{"formula": "Ti2CGe MAX phase", "sg": "P63/mmc", "case": "+3% biaxial strain in the (0001) plane", "xc": "GGA-PBE", "calculated band gap Eg [eV]": 0.0, "measured": "unstrained Ti2CGe (P63/mmc): band gap 0 eV (a metal, no gap)"}
{"formula": "zincblende BAs", "xc": "HSE06@PBE", "calculated band gap Eg [eV]": 1.8, "measured": "band gap 1.8 eV (approximate value)"}